Computed values

Compound, Symmetry, System, experimental value, Method, Result
triclinic Co-Ni compound Co2Ni13, "P-1, triclinic", -, -, DFT (r2SCAN), largest local moment 2.00 μB; magnetization 0.97 T; absolute spin polarisation at the Fermi level 72 %; ferromagnetic stabilization energy relative to the lowest competing magnetic order 51 meV per magnetic atom
hexagonal Ca5V3O13 (calcium vanadium oxide), "P6_3/m, hexagonal", -, -, DFT (r2SCAN), net magnetization 0.00 μ_B/atom
triclinic C14H6N6Se, "P1, triclinic", -, -, r²SCAN+D4, volume per atom 10.2 Å³/atom
Cd2Mn3O8, C2/m, pH: 14, -, "a Pourbaix diagram (r²SCAN, with tabulated energies of ions and oxides)", highest energy above the Pourbaix hull at pH 14 for potentials from 0.6 to 1.5 V 0.09 eV per atom; worst-case fractional loss of atoms except O and H by dissolution or volatilisation at pH 14 for potentials from 0.6 to 1.5 V 100 %; volume ratio of oxygen-containing solid products to the parent phase at its least stable potential between 0.6 and 1.5 V at pH 14 0.00
SmCu3Fe4O12, Im-3, (100) surface, -, r²SCAN+U, E_surf 1.33 J m-2
hexagonal BiHg3SeS3Br, "P6_3mc, hexagonal", -, -, r²SCAN+rVV10, frequency of the lowest Γ-point optical mode 22 cm-1; highest zone-centre phonon wavenumber with the longitudinal-optical (LO) correction 323 cm-1
orthorhombic lithium selenide, "Pnma, orthorhombic", -, "Li2Se (Fm-3m): formation enthalpy -434.1 kJ/mol (298 K, average of two measurements, calorimetry)", DFT (r2SCAN), E_form -1.38 eV per atom
LiFeAlH6, P312, "(11-20) surface, no spin", -, DFT (r2SCAN), ionization energy 5.38 eV